Simulation summary

formula & symmetry & case & method & remark & result & expt. \\
\hline
CuCrTiS4 & Imma & +1% biaxial strain in the (100) plane, other dimensions held & r2SCAN & - & density of states within about 0.4 eV of the Fermi energy 0.158 states/eV per atom; DOS spin polarization near E$_{F}$ 21.29 %; highest spin moment of any atom 3.002 μ_B; ΔE vs. the undeformed cell 2.231 meV per atom; average in-plane stress (tensile positive) 2.205 GPa & - \\
terbium platinum nickel silicide TbPtNiSi$_{2}$ & P4/nmm, #129 & - & PBE & - & cell volume per atom 15.9 A^3/atom & - \\
Si2N2O & Cmc21 & -2% biaxial strain in the (001) plane & r2SCAN & - & theoretical minimum direct energy gap 6.064 eV & - \\
GeSi$_{2}$ & Cm, #8 & - & vdW-DF-cx & - & harmonic average of the effective mass of holes over crystal directions 0.185 m₀ & - \\
strontium nickel oxide Sr$_{3}$Ni$_{2}$O$_{5}$ & Immm, #71 & (100) in-plane biaxial strain of -1.2% & vdW-DF2 & - & total magnetic moment per atom 0.09 μB per atom & - \\
MoS2 & - & sheet, +3% uniaxial strain along a shortest lattice vector, other dimensions held & revPBE & - & ΔE vs. the undeformed cell 9.600 meV per atom; σ$_{2D}$ (uniaxial, tensile positive) 3.427 N/m & - \\
Al$_{2}$Nb$_{8}$C$_{3}$N$_{3}$ & P$\bar{3}$m1, #164 & uniaxial strain ∥ [0001]: +2.25%, transverse dimensions constant & PBE & - & density of states within about 0.4 eV of the Fermi energy 0.416 states/eV per atom; ΔE vs. the undeformed cell 6.769 meV per atom; applied uniaxial stress (σ > 0 for tension) 7.475 GPa & - \\
sodium ruthenium oxide Na$_{2}$RuO$_{3}$ & C2/m, #12 & - & PBE & - & density of states within about 0.4 eV of the Fermi energy 0.409 states/eV per atom; DOS spin polarization near E$_{F}$ -59.31 %; highest spin moment of any atom 1.393 μ_B & - \\
antimony & Pm$\bar{3}$m, #221 & - & MS2 & doubtful & density of states within about 0.2 eV of the Fermi energy 0.487 states/eV per atom; total-energy difference E − E_R$\bar{3}$m 39.98 meV per atom & - \\
rhombohedral BaTiO3 & R3m & - & LDA & - & polycrystalline shear modulus in the Voigt-Reuss-Hill approximation 70.42 GPa; polycrystalline Young's modulus (Hill) 181.6 GPa; elastic stiffness constant C$_{11}$ 297.4 GPa; elastic stiffness constant C$_{12}$ 93.04 GPa; elastic stiffness constant C$_{13}$ 56.48 GPa & BaTiO3 (P4mm): Young's modulus = 110 GPa; BaTiO3 (tetragonal, P4mm): shear modulus = 67 GPa (polycrystal, 293 K) \\
cadmium mercury zinc telluride CdHgZn$_{2}$Te$_{4}$ & R3m, #160 & (0001) in-plane biaxial strain of +0.75% & PBEsol & doubtful: the gap is so narrow that the bands may be inverted & electron effective mass m* 0.03 m₀ & - \\
InAlBi2 & P-4m2 & +0.8% biaxial strain in the (001) plane & rSCAN & - & cell volume per atom 35.9 A^3/atom & - \\
scandium aluminum nitride Sc$_{5}$AlN$_{6}$ & C2/m, #12 & ε_[100] = +0.5%, uniaxial & PBE & - & theoretical bandgap energy 0.22 eV & - \\
ferrous chloride & R$\bar{3}$m, #166 & - & vdW-DF2 & - & total magnetic moment per atom 1.33 μB per atom & saturation moment per atom = 1.467 μB (single crystal, in a saturating field, 4.2 K, saturation magnetisation above the metamagnetic transition) \\
zircon-type gadolinium vanadate & - & (001) in-plane biaxial strain of -1% & PBE & - & total magnetic moment per atom 1.17 μB per atom & - \\
copper aluminum boride CuAl$_{2}$B$_{6}$ & C2/m, #12 & ε$_{biax}$ = -3.6% in the (001) plane, all other strains zero & PBEsol & doubtful & ΔE vs. the undeformed cell 35.56 meV per atom & - \\
lanthanum yttrium nitride LaYN$_{2}$ & P$\bar{1}$, #2 & - & PBE & - & density ρ 6.345 g/cc; mean nearest-neighbour distance 2.487 Å; cell length a 6.253 Å; b 7.227 Å; unit-cell parameter c 7.249 Å & - \\
Al$_{6}$P$_{4}$SbAs & Cm, #8 & - & r2SCAN & - & theoretical minimum direct energy gap 1.457 eV & - \\
In$_{2}$NAs & Pmn2$_{1}$, #31 & (001) in-plane biaxial strain of +1.2% & MACE-MPA-0 (machine-learned potential) & - & lowest optical-branch frequency at the BZ center (negative for an imaginary mode) 43.99 cm⁻¹ & - \\
Li5FBr4 & I4/mmm & - & PBE & - & electron effective mass m* 0.41 m₀ & - \\
rock-salt GaN & Fm-3m & - & HSE06 & - & theoretical minimum direct energy gap 4.097 eV & GaN (wurtzite, P63mc): band gap = 3.4 eV (at Γ) \\
HfO2 & P42/nmc & - & PBE & - & theoretical minimum direct energy gap 4.768 eV & HfO2 (phase not stated): smallest direct gap = 5.9 eV \\
Nb$_{4}$TaCN$_{4}$ & P$\bar{6}$m2, #187 & - & PBE & - & density of states within about 0.2 eV of the Fermi energy 0.302 states/eV per atom & - \\
Cu-Sn compound Cu$_{3}$Sn & P$\bar{6}$m2, #187 & cell parameters taken from Au$_{3}$Sn & LDA & - & density of states within about 0.2 eV of the Fermi energy 0.369 states/eV per atom; average Fermi velocity 9.566 10⁵ m/s & - \\
zinc aluminate spinel & - & - & PBE & - & lowest optical-branch frequency at the BZ center (negative for an imaginary mode) 183.9 cm⁻¹; average electronic part of the relative permittivity 3.455; n$_{∞}$ (orientational average) 1.859; extraordinary minus ordinary refractive index 0.000 & refractive index = 1.805 (spinel, at 589 nm) \\
rhodium lead sulfide Rh$_{3}$Pb$_{2}$S$_{2}$ & R$\bar{3}$m, #166 & - & PBE & - & density of states within about 0.2 eV of the Fermi energy 0.540 states/eV per atom & - \\
GeSi$_{4}$C$_{5}$ & I$\bar{4}$, #82 & - & GFN1-xTB (tight binding) & - & theoretical minimum direct energy gap 2.506 eV & - \\
lead strontium titanium oxide PbSrTi$_{2}$O$_{6}$ & P4mm, #99 & cell parameters taken from BaSrTi$_{2}$O$_{6}$ & PBEsol & doubtful & harmonic average of the effective mass of holes over crystal directions 1.488 m₀ & - \\
barium calcium tungstate & I4/m, #87 & (110) in-plane biaxial strain of +1.2% & PBEsol & - & static dielectric constant κ 28.3 & - \\
Ti-Ta-Ru compound TiTaRu$_{2}$ & P4/mmm, #123 & ε_[001] = -1%, uniaxial & PBE & - & density of states within about 0.2 eV of the Fermi energy 0.826 states/eV per atom; average Fermi velocity 2.878 10⁵ m/s; ΔE vs. the undeformed cell 0.215 meV per atom; applied uniaxial stress (σ > 0 for tension) -0.632 GPa & - \\
SnSiO4 & P2 & -2% biaxial strain in the (001) plane & SevenNet-0 (machine-learned potential) & - & cell volume per atom 15.5 A^3/atom & - \\
bct tin & I4/mmm, #139 & - & GFN1-xTB (tight binding) & - & cell volume per atom 19.8 A^3/atom & volume = 29.51 Å³/atom (diffraction) \\